[HSE06] rhombohedral AlBiFe2O6 (aluminum bismuth iron oxide) [R3], constrained to the ScBiFe2O6 lattice: calculated lowest direct bandgap = 2.558 eV, largest on-site spin moment = 4.142 μ_B
[PBE+D3(BJ)] cubic KO4Cl [F-43m]: calculated lowest direct bandgap = 5.227 eV; vs lab value: KO4Cl (Pnma): band gap = 6.0 eV (approximate value)
[WC] hexagonal Bi2InGaO6 (bismuth indium gallium oxide) [P-6m2], pressurized to 1.5 GPa: calculated lowest direct bandgap = 1.859 eV
[HSE06@PBE] trigonal GaB3N3P [P3m1], constrained to the AlB3N3P lattice: calculated lowest direct bandgap = 1.762 eV
[r2SCAN] rhombohedral Ge7C5 [R3]: calculated lowest direct bandgap = 0.858 eV
[PBE+D3] In2Al3AsSb4 [Imm2]: calculated lowest direct bandgap = 0.425 eV
[r2SCAN] monoclinic In3Ga2Al3P8 (indium gallium aluminum phosphide) [Cm], under biaxial strain of +1.5% in the (001) plane, other dimensions fixed: calculated lowest direct bandgap = 1.764 eV
[GW (G0W0@PBE)] tetragonal SrBaHf2O6 (strontium barium hafnium oxide) [P4/mmm]: calculated lowest direct bandgap = 5.435 eV
[PBEsol] monoclinic SiGe [Cm]: calculated lowest direct bandgap = 0.903 eV
[HSE06@PBE] monoclinic Sn4AsF4Cl [Cm], +3% (010) biaxial strain: calculated lowest direct bandgap = 1.188 eV
[HSEsol] rhombohedral LaCuNCl [R3m], pressurized to 1.5 GPa: calculated lowest direct bandgap = 3.398 eV
[HSE06@PBE] rhombohedral Zn2STe [R3m], +0.8% (0001) biaxial strain: calculated lowest direct bandgap = 1.152 eV
[HSE06@PBE] tetragonal Hf3Si5C8 [P-4]: calculated lowest direct bandgap = 1.301 eV
[HSE03] rhombohedral In2PAs [R3m]: calculated lowest direct bandgap = 0.422 eV
[PBE0@PBE] SiS2-type BeCl2, ε_[001] = +1.5%, uniaxial: calculated lowest direct bandgap = 8.791 eV
[LDA] tetragonal CaPbHfTiO6 [I-4]: calculated lowest direct bandgap = 2.611 eV
[GW (G0W0@PBE)] orthorhombic NaO (sodium oxide) [Immm], -3.6% (010) biaxial strain: calculated lowest direct bandgap = 5.261 eV
[HSEsol] Ga2SeS, sheet: calculated lowest direct bandgap = 3.176 eV
[HSE06] trigonal Cs4BiTaCl12 (cesium bismuth tantalum chloride) [P-3m1]: calculated lowest direct bandgap = 2.331 eV
[HSE06] Ga3AlB2N6 [Cm]: calculated lowest direct bandgap = 4.094 eV
[r2SCAN] trigonal W2SeTe3 [P3m1]: calculated lowest direct bandgap = 0.948 eV
[HSE06@PBE] Bi2Se2Te, sheet: calculated lowest direct bandgap = 1.688 eV
[PBEsol] ZrSe2 [P21/c]: calculated lowest direct bandgap = 0.531 eV; vs lab value: ZrSe2 (P-3m1): smallest direct gap = 1.61 eV
[B3LYP] rhombohedral Al4NPAs2 [R3m], pressurized to 6 GPa: calculated lowest direct bandgap = 0.986 eV
[PBE] AlN [P-6m2] (remark: doubtful: the gap is so narrow that the bands may be crossed or inverted): calculated lowest direct bandgap = 1.517 eV; vs lab value: AlN (F-43m): smallest direct gap = 5.93 eV (film, spectroscopic ellipsometry)
[PBE] rhombohedral NaAsSeTe [R3m]: calculated lowest direct bandgap = 1.240 eV
[PBE] trigonal Ga2AlSb3 (gallium aluminum antimonide) [P3m1], -0.8% (0001) biaxial strain (remark: doubtful: the gap is so narrow that the bands may be crossed or inverted): calculated lowest direct bandgap = 0.110 eV
[GW (G0W0@PBE)] BaTiO3 [Amm2], -3% biaxial strain in the (001) plane, other dimensions held: calculated lowest direct bandgap = 4.074 eV; vs lab value: unstrained BaTiO3 (P4mm): smallest direct gap = 3.05 eV (298 K, optical absorption)
[HSE06@PBE] tetragonal CsRbSn2Br6 (cesium rubidium tin bromide) [P4/mmm]: calculated lowest direct bandgap = 1.053 eV
[PBE] YScInAlO6 [R3], +3% uniaxial strain along [1-100], other dimensions held: calculated lowest direct bandgap = 3.584 eV
[PBE] orthorhombic NaZnHCl2 [Pmmm]: calculated lowest direct bandgap = 3.340 eV
[PBE0@PBE] trigonal YGa4AlN6 (yttrium gallium aluminum nitride) [P3m1]: calculated lowest direct bandgap = 3.541 eV